Calculations on Mo3C2 in C2/m with r²SCAN yield a formation energy of -0.04 eV/atom. As measured, Mo3C2 (phase not stated) has a formation enthalpy of -64 kJ/mol.
Calculations on KSbP2S6 in P1 with DD-r2SCANH with spin-orbit coupling yield an E_g^dir − E_g (DD-r2SCANH) of 0.19 eV.
With Boltzmann equation in r2SCAN, we obtain for OsBeGe in I4mm (temperature: 300) a r²SCAN-calculated mean κ_ph at 300 K of 28.4 W/mK, a smallest principal value of the lattice thermal conductivity tensor at 300 K from the Boltzmann transport equation with r²SCAN of 24.35 W/mK, a ratio of largest to smallest principal lattice thermal conductivity at 300 K from the phonon Boltzmann equation at the r²SCAN level of 1.25, an average relative linewidth ⟨Γ/ω⟩ at 300 K from the r2SCAN phonon Boltzmann equation of 0.42 % and a coherence fraction κ_C/(κ_P + κ_C) at 300 K from r2SCAN BTE calculations of 0.17 %.
With HSE06, we obtain for Li3AgTa2Nb2O12 in Pn-3 a volume per atom of 10.8 Å³/atom.
Calculations on DyGa2Sn14 in F-43m with r²SCAN yield an electrical resistivity of a square nanowire 8 nm wide at 300 K (r2SCAN) of 141.9 micro-ohm cm.
Calculations on LiCl in P63mc with r²SCAN yield a formation energy of -2.07 eV/atom. As measured, LiCl (Fm-3m) has a formation enthalpy of -408 kJ/mol, or -2.11 eV/atom (298 K).
With HSE06 with spin-orbit coupling where it matters, over all directions, we obtain for PbICl in Pnma (carriers: electrons) an electron effective mass of 1.11 m₀.
Calculations on Lu2Cu6ScIn3O12 in R-3 with r2SCAN+U yield a formation energy of -2.04 eV/atom.
With r²SCAN, we obtain for CaNiCo2O6 in P-31m a r2SCAN high-frequency relative permittivity of 6.97.
Calculations on BiAsO4 in I41/amd with r²SCAN yield a mass per unit volume of 6.76 g/cm³, an E_hull (compound itself excluded from the hull) of 17 meV/atom and a cohesive energy per atom of 4.16 eV/atom. In experiments on BiAsO4 (monoclinic, P21/c), the density is 7.14 g/cm³ (298 K).
Calculations on BiNiO3 in P-1 (temperature: 300) with HSE06 yield a four-phonon scattering fraction for heat-carrying phonons at 300 K (BTE, HSE06) of 13.3 % and a Λ_50 at 300 K (phonon BTE, HSE06) of 34.3 nm.
Calculations on Zn2SnSiP4 in I-4 (temperature: 300) with r2SCAN+rVV10 yield a lattice thermal conductivity κ_L in the c direction at 300 K from the phonon BTE with the r2SCAN functional of 27.30 W/mK.
With rev-vdW-DF2, we obtain for Li2CaB3 in Cmcm a volume per atom of 12.8 Å³/atom.
With r²SCAN, we obtain for CaVO2 in R-3m (temperature: 300) a four-phonon (4ph) share of scattering among the phonons responsible for heat transport at 300 K from the Peierls–Boltzmann equation in r2SCAN of 5.1 %, a Λ at κ_cum/κ_L = 0.5 (r2SCAN phonon BTE, 300 K) of 52.2 nm and a phonon thermal conductivity divided by linear expansion coefficient at 300 K from r2SCAN of 3.37 MW/m.
With BSE on r2SCAN, we obtain for (NF4)(BF4) in P-43m a N K-edge linear dichroism of 0.00 Mb and an E_CBM − E_peak for the first N K-edge XANES peak (BSE) of 8.1 eV.
Calculations on YGeI in P-3m1 with r²SCAN yield a formation energy of -1.11 eV/atom.
Calculations on SrGe2As2 in R-3m with HSE06 yield a calculated smallest direct gap of 0.13 eV.
Calculations on Ca2Zr7O16 in Cm with r²SCAN yield a formation energy of -3.64 eV/atom.
Calculations on PdBi2 in I4/mmm with r2SCAN+rVV10 yield a volume per atom of 24.6 Å³/atom. In the lab, it shows a volume of 24.46 Å³/atom (diffraction).
With r²SCAN, we obtain for MoRe3B4 in P-6m2 a calculated band-gap energy of 0.00 eV.
With r2SCAN+U, we obtain for W4O7 in Fd-3m (remark: the magnetic order is undecided) a maximum magnetic moment on an individual atom of 1.39 μB and a saturation magnetization of 0.00 T.
Calculations on Ge2SbAs3 in Pmc21 with r2SCAN+rVV10 with the gap of HSE06, with independent particles yield a film extinction coefficient at 365 nm of 2.52 and a real part of the film's complex refractive index at 365 nm of 3.97.
With r²SCAN, we obtain for the (10-14) surface of RhBO3 in R-3c a surface formation energy of 1.40 J m-2.
With r2SCAN+U, we obtain for pseudolyonsite (Cu3V2O8) a calculated band-gap energy of 1.89 eV. Experiment gives Cu3V2O8 (phase not stated) a band gap of 2.28 eV (hydrothermal synthesis with PVP).
Calculations on PbNb2O6 in P-31m with r²SCAN yield a mass per unit volume of 6.22 g/cm³ and a cohesive energy per atom of 6.19 eV/atom. When PbNb2O6 (phase not stated) is measured, the density is 6.6 g/cm³ (298 K).
With r²SCAN, we obtain for a (0 1 0) slab of ZrNb5C5 in C2/m a surface formation energy of 1.77 J m-2.
Calculations on ordered Cs1.5Rb0.5Te1.5S1.5 in P1 with r2SCAN+rVV10 yield a calculated smallest direct gap of 1.28 eV.
Calculations on NbOsSb in F-43m with r²SCAN yield a total magnetic moment per atom of 0.00 μB/atom.
Calculations on Fe2CoAs2P4 in Pbca with r²SCAN yield a volume per atom of 13.4 Å³/atom.
With HSE06, we obtain for ordered Cs0.5Rb0.5CaH3 in Fm-3m a calculated smallest direct gap of 4.37 eV.
With r2SCAN+rVV10, we obtain for GaAs a mass per unit volume of 5.34 g/cm³, an E_hull (compound itself excluded from the hull) of -441 meV/atom and a cohesive energy per atom of 3.49 eV/atom. Experimentally, it has a density of 5.32 g/cm³ (cubic, 298 K) and a cohesive energy of 3.34 eV per atom (with the zero-point energy taken out).
With r²SCAN, we obtain for LaRu2RhB2 in Cccm a total magnetic moment per atom of 0.00 μB/atom.